First-principles data

Formula  Space group  System  expt.  Theory  Remark  Result
KBiTi<sub>2</sub>Se<sub>6</sub> (potassium bismuth titanium selenide)  P4/mmm  -  -  DFT-PBE  -  calculated electronic band gap 0.0 eV
Ge<sub>3</sub>Sn<sub>3</sub>N<sub>8</sub>  R-3m  -  -  rSCAN  -  conduction-band effective mass 0.16 m_e
Hg<sub>2</sub>AsI  R-3m  -  -  PET-MAD-S 1.6 (machine-learned potential)  -  ΔH<sub>f</sub> 0.0 eV per atom
TaWS<sub>2</sub>Te<sub>2</sub>  -  two-dimensional crystal  -  r²SCAN+rVV10  doubtful: it includes the strain energy of another functional's geometry  ΔH<sub>f</sub> -0.5 eV per atom
CdI2-type HfS<sub>2</sub>  -  -  -  rev-vdW-DF2  -  wavenumber of the lowest-lying optical phonon at the Brillouin zone centre (negative if imaginary) 153.7 cm-1
W3MoO12  Pmm2  -  -  DFT-PBE  -  longest W bond length in the first coordination shell 1.914 angstrom
MgZnO2  Cm  -  -  DFT (LDA)  -  wavenumber of the lowest-lying optical phonon at the Brillouin zone centre (negative if imaginary) 105.3 cm-1
NbW  R-3m  -  -  optB88-vdW  -  D(E) averaged from about 0.2 eV below to about 0.2 eV above E<sub>F</sub> 1.184 states/eV per atom; average Fermi velocity 4.872 10⁵ m/s
TiMoRe<sub>2</sub> intermetallic  Fm-3m  -2% biaxial strain in the (110) plane  -  DFT-PBE  without LO-TO splitting  maximum zone-center phonon frequency (no LO-TO splitting) 299 cm-1
BaCd2S3  Cmmm  -  -  LAK  -  calculated electronic band gap 0.3 eV
Pt<sub>2</sub>Hg<sub>2</sub>O<sub>7</sub> (platinum mercury oxide)  Fd-3m  -1% uniaxial strain along [001]  -  DFT-PBE  doubtful  D(E) averaged from about 0.4 eV below to about 0.4 eV above E<sub>F</sub> 0.499 states/eV per atom
WPI  P-6m2  -  -  rev-vdW-DF2  -  atomic volume 20 Å³ per atom
Mg<sub>2</sub>CdO<sub>3</sub> (magnesium cadmium oxide)  C2/m  -  -  PET-OMAD-S (machine-learned potential)  -  atomic volume 11 Å³ per atom
MnTe<sub>2</sub> (manganese telluride)  Pa-3  -  ordered moment = 5 μB (pyrite, for Mn)  rev-vdW-DF2  -  D(E) averaged from about 0.4 eV below to about 0.4 eV above E<sub>F</sub> 0.807 states/eV per atom; spin polarization ratio near the Fermi energy -29.68 %; max. atomic spin moment m<sub>s</sub> 3.288 μB
Ni2MgGe  Fm-3m  on the lattice of Ni2MgSn  -  DFT (r2SCAN)  -  magnetic moment 0.0 μ_B/atom
FePtNi intermetallic  P3m1  -  -  PET-OMat-S (machine-learned potential)  without LO-TO splitting  maximum zone-center phonon frequency (no LO-TO splitting) 278 cm-1
alpha-Ga<sub>4</sub>GeO<sub>8</sub>  -  +4.5% shear strain between [010] and [001]  -  DFT (LDA)  -  hole effective mass m<sub>h</sub>* harmonically averaged over directions 2.972 m_e
L12 Fe<sub>3</sub>Ga  -  -1.5% biaxial strain in the (001) plane  -  MACE-MPA-0 (machine-learned potential)  -  ΔE vs. the undeformed cell 1.551 meV atom⁻¹; average in-plane normal stress (+ tensile, − compressive) -1.494 GPa
In4SbP3  P-43m  +3% biaxial strain in the (001) plane  -  GFN1-xTB (tight binding)  -  ΔE vs. the undeformed cell 8.969 meV atom⁻¹; average in-plane normal stress (+ tensile, − compressive) 1.688 GPa
HfZr3O8  I4/mmm  -  -  DFT-PBEsol  -  conduction-band effective mass 0.80 m_e
Al<sub>2</sub>PAs  P-4m2  +1.2% biaxial strain in the (001) plane  -  GFN1-xTB (tight binding)  -  atomic volume 22 Å³ per atom
SnSi4Ge5  R3m  -  -  MACE-MPA-0 (machine-learned potential)  -  atomic volume 23 Å³ per atom
TaVO<sub>5</sub> (tantalum vanadium oxide)  Cmcm  at 2 GPa  TaVO5 (Pnma) at ambient pressure: volume = 16.19 Å³/atom (diffraction)  DFT (r2SCAN)  -  atomic volume 15 Å³ per atom
Sn<sub>2</sub>CGe  P-4m2  -  -  PBEsol+SOC  doubtful: it includes the strain energy of another functional's geometry  ΔH<sub>f</sub> 0.6 eV per atom
LiMgAuSn intermetallic  F-43m  on the lattice of LiMgPdSn  -  DFT-PBE  -  wavenumber of the lowest-lying optical phonon at the Brillouin zone centre (negative if imaginary) 128.3 cm-1
MgCdSeTe  Pmm2  on the lattice of MgZnSeTe  -  PET-OMat-S (machine-learned potential)  -  wavenumber of the lowest-lying optical phonon at the Brillouin zone centre (negative if imaginary) 27.41 cm-1
In<sub>2</sub>Ga<sub>5</sub>P<sub>7</sub> (indium gallium phosphide)  R3m  -  -  DFT-PBE  -  conduction-band effective mass 0.08 m_e
Pb<sub>2</sub>RuZrO<sub>6</sub> (lead ruthenium zirconium oxide)  I4/m  -  -  PW91  doubtful: it includes the strain energy of another functional's geometry  ΔH<sub>f</sub> -1.8 eV per atom
GdLaRh2Hg4  Cmcm  -  -  PBE+U  -  unit-cell parameter a 3.949 angstrom; unit-cell parameter b 17.76 angstrom; lattice parameter c 10.59 angstrom
Fe<sub>2</sub>Pt<sub>3</sub>Ni<sub>3</sub> intermetallic  Cmmm  -  -  revTPSS  -  D(E) averaged from about 0.2 eV below to about 0.2 eV above E<sub>F</sub> 0.733 states/eV per atom; spin polarization ratio near the Fermi energy -54.44 %; max. atomic spin moment m<sub>s</sub> 3.180 μB
KLiTa<sub>2</sub>O<sub>6</sub> (potassium lithium tantalum oxide)  R3  -  -  mBJ  doubtful  hole effective mass m<sub>h</sub>* harmonically averaged over directions 2.247 m_e
MgIn2HfO6  P-3m1  +1.5% uniaxial strain along [11-20]  -  optB88-vdW  -  conduction-band effective mass 0.31 m_e